Computed values

tungstia (space group P-42_1m) / WC / heat of formation: -2.24 eV/atom [measured: WO3 (P21/c): formation enthalpy = -842.9 kJ/mol]
SnC (space group P3m1) / vdW-DF-cx (remark: doubtful: it includes the strain energy of another functional's geometry) / heat of formation: 1.20 eV/atom
lanthanum orthotantalate (space group P-4m2) / DFT (PBE) / heat of formation: -2.87 eV/atom
AlGa4N6Y (space group Cm) / SevenNet-l3i5 (machine-learned potential) / heat of formation: -0.79 eV/atom
HMnSe2 (space group Cmcm) / PET-OMat-S (machine-learned potential) / heat of formation: -0.25 eV/atom
O8Si3Zr (space group P2/m) / RPBE (remark: doubtful: it includes the strain energy of another functional's geometry) / heat of formation: -2.38 eV/atom
Cs2Mg3N2Se (space group P6/mmm) / DFT (PBE) / heat of formation: -0.31 eV/atom
Br6Cs2InSc (space group Fm-3m) / DFT (PBE) / heat of formation: -1.69 eV/atom
ordered W0.5Mo0.5SeTe (space group P3m1) / MACE-MPA-0 (machine-learned potential) (remark: doubtful: it includes the strain energy of another functional's geometry) / heat of formation: -0.38 eV/atom
CsCl-type MnHg (space group Pm-3m) / PET-OMat-S (machine-learned potential) / heat of formation: 0.31 eV/atom [measured: formation enthalpy = -1 kcal/mol]
Co3Ge2SiZr3 (space group P-62m) / DFT (LDA) (remark: doubtful: it includes the strain energy of another functional's geometry) / heat of formation: -0.82 eV/atom
PbLaSn2O6 (space group R32) / SevenNet-l3i5 (machine-learned potential) / heat of formation: -1.85 eV/atom
Ag4BiSbSr (space group R3m) / DFT (PBEsol) / heat of formation: -0.26 eV/atom
GeIn2O7Si (space group Cm) / SevenNet-0 (machine-learned potential) / heat of formation: -1.97 eV/atom
AlNbO6Pb2 (space group I4mm), Amm2 configuration, 100% heteroatomic pairs / DFT (r2SCAN) / heat of formation: -2.36 eV/atom
cadmium metavanadate (space group C2/m) / DFT (PBE) / heat of formation: -2.12 eV/atom